Cu2 Ge1 S2 Se2 Zn1 [Pmn2<sub>1</sub>, no. 31]; HSE06; calculated minimum direct band gap 1.45 eV; vs experimental value: Cu2 Ge1 S2 Se2 Zn1 (alloy, I-4): band gap = 1.69 eV (film, external quantum efficiency edge)
B1 Nb2 [I4/mcm, no. 140]; r²SCAN; net spin moment 0.00 Bohr magnetons per atom
Ca1 Co3 O6(310) [Cmcm, no. 63]; r²SCAN; r2SCAN-calculated energy of nondissociative adsorption of H<sub>2</sub> -0.16 eV
NaGaAlAsTe2 [Pmm2]; r²SCAN+rVV10; ΔE<sub>f</sub> -0.62 eV atom⁻¹